zinc-blende ZnS [F-43m], uniaxial strain ∥ [001]: -1.5% / PET-OMat-S (machine-learned potential) / mean phonon thermal conductivity κ_ph at a temperature of 300 K 35.64 W/m-K / lattice thermal conductivity κ_⊥ (normal to c) at 300 K 34.92 W/m-K / phonon thermal conductivity along the c-axis at 300 K 37.08 W/m-K / mean phonon thermal conductivity κ_ph at 300 K, excluding phonon-isotope scattering 40.00 W/m-K; vs measured: ZnS (cubic, F-43m): thermal conductivity 27 W/(m K) (single crystal, undoped); unstrained ZnS (F-43m): thermal conductivity 27 W/(m K) (m-ZnS grade); unstrained ZnS (cubic, F-43m): thermal conductivity 0.27 W/(cm K) (300 K)
lanthanum aluminum germanide (LaAlGe) [I41md] / PBEsol / volume per atom 22.8 Å^3/atom; vs measured: volume 23.23 Å³/atom (diffraction)
Sc3In [Pm-3m] / LAK / volume per atom 24.3 Å^3/atom; vs measured: Sc3In (P63/mmc): volume 23.13 Å³/atom (diffraction)
silver gallium telluride (AgGaTe2) [I-42d] / PBE / calculated band gap 0.20 eV; vs measured: band gap 1.32 eV
lead titanate (PbTiO3) [P4mm], ε_biax = +0.75% in the (001) plane / PBE (remark: doubtful: it relaxed to a cell whose proportions differ from the given one's by over 8%) / total energy per atom referenced to zero strain 0.784 meV/atom / average in-plane stress (tensile positive) 1.198 GPa
magnesium oxide (MgO), uniaxial strain ∥ [001]: -0.8% / PBEsol / electron effective mass m* 0.35 mₑ
BeZnSeTe [P3m1], ε_biax = -1.5% in the (0001) plane / LDA / total energy per atom referenced to zero strain 5.031 meV/atom / average in-plane stress (tensile positive) -2.361 GPa
zinc-blende aluminum phosphide, ε_biax = -0.8% in the (110) plane / GFN1-xTB (tight binding) / total energy per atom referenced to zero strain 1.218 meV/atom / average in-plane stress (tensile positive) -1.159 GPa
K2HgO2 [I4/mmm] / PBEsol / calculated lowest direct bandgap 2.188 eV
half-Heusler ScNiSb, uniaxial strain ∥ [001]: -1.2% / PBEsol (remark: without LO-TO splitting) / highest optical phonon frequency at Γ 257 1/cm
B3 zinc oxide / PBE0 / calculated lowest direct bandgap 3.084 eV; vs measured: band gap 3.27 eV (zinc blende)
TiWMoNi [F-43m] / RPBE / calculated band gap 0.00 eV
aluminum arsenide (AlAs), ε_biax = +1.5% in the (110) plane / CHGNet 0.3.0 (machine-learned potential) / lowest Γ-point phonon frequency excluding acoustic modes (imaginary reported as negative) 203.2 1/cm
TaW2N3 [P-6m2] / PET-MAD-S 1.6 (machine-learned potential) / E_form -0.54 eV/atom
rock-salt strontium selenide [Fm-3m], uniaxial strain ∥ [110]: -0.8% / PBEsol on HSE06 bands + SOC / directionally averaged electron mobility at 300 K 54.58 cm²/(V s) / electron mobility along the stress direction at 300 K 54.61 cm²/(V s) / mean transverse electron mobility (⊥ to the loading axis, 300 K) 54.57 cm²/(V s)
Li7Zn [P-6m2] / PBEsol / volume per atom 17.6 Å^3/atom